DFT results

At the vdW-DF-cx level, YCd2AsO6 [No. 146] shows a volume of 12.3 Å³ per atom.
According to DFT-r2SCAN, Ti2HfSiO8 [No. 44] has a volume of 10.2 Å³ per atom.
At the DFT-HSE06 level, NbCu5 [Cmmm] shows a volume of 13.0 Å³ per atom.
According to PET-MAD-S 1.6 (machine-learned potential), CaAs3 [C2/m] has a volume of 23.3 Å³ per atom. In experiments on CaAs3 (P-1), the volume is 22.86 Å³/atom (diffraction).
At the PET-OMAD-S (machine-learned potential) level, ordered WSi0.5Ge0.5 [No. 47] shows a volume of 14.8 Å³ per atom.
At the PET-OMAD-S (machine-learned potential) level, NaKTeBr2Cl4 [No. 5] shows a volume of 32.6 Å³ per atom.
At the r2SCAN+SOC level, AgAuZnLa [No. 160] shows a volume of 22.3 Å³ per atom.
According to DFT-r2SCAN, copper gallium diselenide (CuGaSe2) [No. 115] has a volume of 21.8 Å³ per atom. Measurements on CuGaSe2 (I-42d) find a volume of 21.76 Å³/atom (293 K, diffraction).
At the r2SCAN+SOC level, Cu2PtLiTi8 [No. 12] shows a volume of 15.5 Å³ per atom.
According to DFT-HSE06, InSc3LaN5 [No. 44] has a volume of 13.1 Å³ per atom.
According to MS-B86bl, θ-tantalum nitride [No. 187] (+0.75% biaxial strain in the (10-10) plane) has a volume of 10.9 Å³ per atom. When unstrained TaN (P-6m2) is measured, the volume is 10.78 Å³/atom (diffraction).
According to EAM (force field), Al2Ag2Mg [No. 12] (remark: doubtful: it relaxed to a cell whose proportions differ from the given one's by over 8%) has a volume of 18.3 Å³ per atom.
According to DFT-r2SCAN, In4AlAsBi4 [No. 160] has a volume of 35.2 Å³ per atom.
At the SevenNet-0 (machine-learned potential) level, In3BP3As [No. 160] shows a volume of 23.2 Å³ per atom.
At the DFT-PBEsol level, zinc-blende indium bismuthide shows a volume of 38.0 Å³ per atom. Experimentally, InBi (P4/nmm) has a volume of 29.88 Å³/atom (diffraction).
At the DFT-PBEsol level, GaRuSc [No. 63] shows a volume of 16.3 Å³ per atom.